DFT results

r²SCAN gives TlGaO2 [R32] a mh* along the heaviest direction of 1.92 m_0, a VB1–VB2 splitting at the VBM of 0.86 eV, a minimum CB to CB+1 separation ΔE_min around the CBM of 1.06 eV, a closest approach in energy of the top valence band to the next lower band around the VBM of 0.63 eV, an energy separation between the CBM and the opposite-spin conduction band edge of 0.00 eV and an absolute VBM offset between spin channels of 0.00 eV. GGA-PBE gives Ba2AuBi2 [Imm2] a volume per atom of 38.5 A^3/atom. r²SCAN gives Zr2Os [I4/mcm] an enthalpy of formation of -0.40 eV/atom. r²SCAN gives Zr2ReTc3 [P6_3/mmc] a volume per atom of 17.1 A^3/atom. HSE predicts that Tl2TiS3 [P21/m] has a theoretical Eg^dir of 1.11 eV. GGA-PBE gives PdAuAl4 [P4/mmm] an enthalpy of formation of -0.53 eV/atom. rev-vdW-DF2 predicts that PbMgSe2 [Pmmn] has an enthalpy of formation of -0.88 eV/atom. GGA-PBEsol predicts that TcRh2 [P-6m2] has a resistivity of a square wire of width 8 nm at room temperature of 11.1 μΩ·cm. PBEsol with the coupling to phonons predicts that KRh2As2 [I4/mmm] has a Sommerfeld constant γ of 4.51 mJ/(mol K²). r2SCAN+rVV10 gives TlMo3Se3 [P6_3/m] a theoretical density of 7.73 g/cc and a crystal binding energy relative to isolated atoms of 4.64 eV/atom. a fit to the RPA's screening (on r2SCAN's bands) predicts that K2MgH4 [I4/mmm] has a screening parameter of 1.20 Å⁻¹. r2SCAN+rVV10 gives PbReO4I [P3m1] a theoretical density of 5.65 g/cc and a crystal binding energy relative to isolated atoms of 4.89 eV/atom. GGA-PBEsol gives AcNiSb [P6_3/mmc] (compare: mixture) a volume V from the PBE functional revised for solids (PBEsol) of 24.79 A^3/atom and an E_f (PBEsol) of -0.819 eV/atom. r²SCAN predicts that Ga2GeO5 [C2/c] has an electron effective mass of 0.27 m_0. r²SCAN predicts that LiMgRhSn [F-43m] has a theoretical density of 6.49 g/cc, a formation energy with respect to competing phases of -14 meV/atom, a crystal binding energy relative to isolated atoms of 3.55 eV/atom and a DOS at EF of 0.39 per eV per atom. optB86b-vdW predicts that 4H-PbI2 [P63mc] has a theoretical density of 6.04 g/cc. Measurements on PbI2 (P-3m1) find a density of 6.16 g/cm³ (specific gravity). r²SCAN predicts that Hf6TcH [I-4m2] has a theoretical bandgap energy of 0.00 eV. GGA-PBEsol gives rubidium chloride (RbCl) [F-43m] a volume per atom of 48.3 A^3/atom. When RbCl (Fm-3m) is measured, the volume is 35.63 Å³/atom (diffraction). r²SCAN gives Mo2CuAl5 [P-4m2] a total magnetic moment per atom of 0.00 Bohr magnetons per atom. r²SCAN predicts that LiBiS2 [I4_1/amd] has an optical dielectric constant of 15.40, a lowest optical phonon frequency ω_opt(Γ) of -8 cm⁻¹ and a highest Γ-point phonon frequency including LO–TO splitting of 298 cm⁻¹. r2SCAN+rVV10 gives Li2HgBr2 [I4/mmm] a theoretical density of 5.20 g/cc and a crystal binding energy relative to isolated atoms of 2.69 eV/atom. r²SCAN predicts that Cd2PI [Pna2_1] has a theoretical density of 4.92 g/cc, a formation energy with respect to competing phases of -18 meV/atom and a crystal binding energy relative to isolated atoms of 2.10 eV/atom. HSE gives RbKO [P4/nmm] a theoretical Eg^dir of 3.21 eV. vdW-DF3-opt2 predicts that Cd2PtTe2Br4 [R-3m] has a total magnetic moment per atom of 0.00 Bohr magnetons per atom. r²SCAN predicts that SrSnH6 [R-3m] (temperature: 600, doping: 21) has a theoretical band gap with SOC (negative for band overlap) of 1.35 eV. r²SCAN predicts that Na4Mg5Se5Cl4 [Pmn21] has a total magnetic moment per atom of 0.00 Bohr magnetons per atom. r2SCAN+rVV10, from the optical spectrum gives Nb6MoPd [R-3m] a free-carrier plasma frequency ωp of 5.83 eV. HSE gives AgBi3O4I2 [Amm2] an enthalpy of formation of -0.89 eV/atom. PBEsol, Reuss's bound at 300 K gives Dy2NiAs2 [R-3m] a bulk modulus in the Reuss approximation at room temperature calculated with the PBEsol functional of 100 GPa. r2SCAN+rVV10 gives CdCl2-type cadmium dibromide an enthalpy of formation of -1.05 eV/atom. Experiment gives it a formation enthalpy of -314 kJ/mol, or -1.08 eV/atom (298 K). r2SCAN, of the electrons alone, at long wavelengths gives HgGaBSe4 [Pc] a double refraction of 0.223 and a n of 2.869. r²SCAN gives ScFeRh2 [Fm-3m] a total magnetic moment per atom of 1.15 Bohr magnetons per atom.